## (11-20) AuCoS<sub>2</sub> surface (R-3m), 10.0 Å film
DFT-HSE06 results
computed smallest direct gap: 1.444 eV

## MgGeO<sub>3</sub>, (110)-oriented film, about 8 Å thick, with Se for the outermost O
DFT-HSE06 results
remark: doubtful
computed smallest direct gap: 0.711 eV

## SnFBr (P2<sub>1</sub>/m), two-dimensional structure, 2 layers
DFT-HSE06 results
computed smallest direct gap: 4.384 eV

## Si<sub>2</sub>Se (Cmcm)
DFT-HSE06 results
computed smallest direct gap: 0.548 eV

## ZrSnS<sub>2</sub>Se<sub>2</sub> (Pmn2<sub>1</sub>), two-dimensional structure, 2 layers
DFT (LDA) results
remark: doubtful: the gap is so narrow that the bands may be crossed or inverted
computed smallest direct gap: 0.723 eV

## Mg<sub>2</sub>GeO<sub>4</sub> (Fddd)
DFT-PBEsol results
computed smallest direct gap: 3.144 eV
experiment: Mg2GeO4 (spinel, Fd-3m): optical gap = 5.1 eV (film, spectroscopic ellipsometry)

## (100) Mg<sub>2</sub>HfO<sub>4</sub> surface (C2/m), 15.8 Å film
mTASK results
remark: doubtful: the result may have an error that comes from the set-up or the analysis
computed smallest direct gap: 6.320 eV

## USeO<sub>5</sub> (P2<sub>1</sub>/m), two-dimensional structure, 2 layers
HSE06+D3(BJ) results
computed smallest direct gap: 4.250 eV

## (001) ordered KTe<sub>0.5</sub>Se<sub>1.5</sub> surface (P2<sub>1</sub>/c), 12.5 Å film
GAM results
computed smallest direct gap: 1.874 eV

## (110) YTaN<sub>2</sub>O surface (Pmc2<sub>1</sub>), 12.5 Å film
optB86b-vdW results
computed smallest direct gap: 2.431 eV
experiment: bulk YTaN2O (alloy, Pnma): band gap = 2.1 eV (diffuse reflectance)

## (001) CsTl<sub>2</sub>NbTe<sub>4</sub> surface (I-42m), 18.0 Å film
DFT-HSE06 results
computed smallest direct gap: 2.361 eV

## (100) SrMg<sub>2</sub>Sn<sub>2</sub> surface (P4/nmm), 7.1 Å film
DFT-HSE06 results
computed smallest direct gap: 0.544 eV

## (110) LuTaO<sub>4</sub> surface (C2/m), 11.3 Å film
r2SCAN+rVV10 results
computed smallest direct gap: 4.612 eV

## (0001) MgNiO<sub>3</sub> surface (R-3), 9.0 Å film
DFT-HSE06 results
computed smallest direct gap: 3.313 eV

## Bi2SSe2 (Pnma)
DFT-r2SCAN results
computed smallest direct gap: 1.366 eV

## HfSnPtS<sub>6</sub> (P312)
rVV10 results
computed smallest direct gap: 1.122 eV

## Hf<sub>3</sub>S<sub>2</sub>Se<sub>2</sub>Te<sub>2</sub> (C2), two-dimensional structure, 1 layer
HSE06+D3 results
computed smallest direct gap: 1.889 eV

## (11-20) SnSi<sub>8</sub>C surface (R3m), 3.8 Å film
HISS results
computed smallest direct gap: 1.329 eV

## CsS3 (P-1)
DFT-HSE06 results
computed smallest direct gap: 2.965 eV

## BeCdSe<sub>2</sub> (Pna2<sub>1</sub>)
SCAN results
computed smallest direct gap: 2.317 eV

## (100) ordered CdS<sub>0.5</sub>Se<sub>0.5</sub> surface (Pmmn), 7.8 Å film
DFT-HSE06 results
computed smallest direct gap: 1.005 eV

## IrPTe (P2<sub>1</sub>/c)
N12-SX results
computed smallest direct gap: 1.917 eV
hole mass (harmonic mean over directions): 0.339 m_e

## ordered HfS<sub>1.5</sub>Te<sub>0.5</sub> (C2/m), two-dimensional structure, 3 layers
HISS+SOC results
computed smallest direct gap: 0.837 eV

## Cd5OS4 (I-4m2)
HISS results
computed smallest direct gap: 2.207 eV

## RhPCl<sub>2</sub> (P3m1), two-dimensional structure, 1 layer
HSE06+D3 results
computed smallest direct gap: 3.644 eV

## ordered In<sub>0.25</sub>Al<sub>0.75</sub>As<sub>0.75</sub>Sb<sub>0.25</sub> (P3m1)
N12-SX results
computed smallest direct gap: 1.186 eV

## (010) SrSnS<sub>2</sub> surface (Pmn2<sub>1</sub>), 11.8 Å film
DFT-r2SCAN results
computed smallest direct gap: 1.014 eV

## (100) Ga<sub>2</sub>BAs<sub>3</sub> surface (I-4m2), 3.8 Å film
DFT-PBEsol results
computed smallest direct gap: 1.079 eV

## (100) AlB<sub>2</sub>PAs<sub>2</sub> surface (Imm2), 3.5 Å film
DFT-r2SCAN results
computed smallest direct gap: 1.819 eV

## Cs<sub>2</sub>SeCl<sub>6</sub> (Fm-3m)
MS0 results
computed smallest direct gap: 3.203 eV

## MgSn<sub>3</sub>O<sub>4</sub> (I4mm), two-dimensional structure, 1 layer
HSEsol results
computed smallest direct gap: 1.885 eV

## Ag2CdSiSeTe3 (Cm), (010) surface, 13.1 Å film
HISS+SOC results
computed smallest direct gap: 1.685 eV